Computed values

Sn₃Si₅GeC₃ (Cm, monoclinic), biaxial ε_∥ = +1.5%, (001) plane
functional: r2SCAN+D3(BJ)-ATM
cell volume per atom: 19 A^3/atom

InCa₂O₃F (P4/nmm, tetragonal)
functional: HSE06
lowest optical phonon frequency at Γ (imaginary shown as negative): -155.3 cm-1

Pb₂ZnMgBr₈ (C2/m, monoclinic)
functional: HSE06+D3(BJ)
directionally averaged hole effective mass (harmonic mean): 0.757 m₀
G_Hill: 10.63 GPa
Hill-averaged Young's modulus: 27.26 GPa
ω_max(Γ) of the simulation cell: 231.2 cm-1
mixing enthalpy with respect to P2/m MgPbBr₄ and P2/m ZnPbBr₄: 0.682 meV atom⁻¹
polycrystalline Poisson's ratio ν (Hill average): 0.282

ordered Mg₀.₄Cd₀.₆S (Imm2, orthorhombic), +2% biaxial strain in (100), no Poisson relaxation
functional: r2SCAN+D3(BJ)-ATM
ΔE vs. the undeformed cell: 8.043 meV atom⁻¹
avg. in-plane stress (+ = tension): 2.588 GPa

Hg₂NiRh (P4/mmm, tetragonal)
functional: PBEsol
θ_D^el: 247.5 K

Ga₄InP₃As₂ (R3m, rhombohedral), under 1.5 GPa
functional: HSE06
cell volume per atom: 22 A^3/atom

TiPtS2Se2 (P3m1)
functional: HSE06+D3(BJ)
calculated bandgap energy: 0.2 eV

lithium tetrafluoroaurate (I4/mcm, tetragonal)
functional: r²SCAN
directionally averaged hole effective mass (harmonic mean): 1.972 m₀

SiAsH (R3m, rhombohedral)
functional: OFR2
calculated bandgap energy: 2.1 eV

TlAgTe (P-6m2, hexagonal)
functional: WC
remark: doubtful: it includes the strain energy of another functional's geometry
ΔH_f: -0.1 eV per atom
expt.: TlAgTe (Pnma): formation enthalpy = -62.8 kJ/mol (298 K, EMF)

TiSiC2 (P-4m2), at 1.5 GPa
functional: r²SCAN
unit cell dimension a: 3.182 Å
unit cell dimension c: 4.608 Å
mass per unit volume: 3.559 g/cm³
mean NN distance: 1.937 Å
min. C–1NN distance: 1.908 Å
maximum distance from C to its first-shell neighbors: 2.024 Å

TaSiBi (P4/nmm, tetragonal)
functional: MS2
remark: doubtful
electronic DOS in a window of about ±0.2 eV centered on the Fermi energy: 0.273 states/eV per atom

Ta2Co3Ni (R-3m)
functional: EAM (force field)
cell volume per atom: 13 A^3/atom

PdRb₂F₆ (P-3m1, trigonal)
functional: r2SCAN+D3(BJ)
ΔH_f: -2.4 eV per atom

Y2Sc2InN5 (Immm)
functional: CAM-B3LYP
calculated minimum direct energy gap: 5.117 eV

La₄S₂TeSeH₄ (C2/m, monoclinic)
functional: TPSSh
calculated bandgap energy: 2.6 eV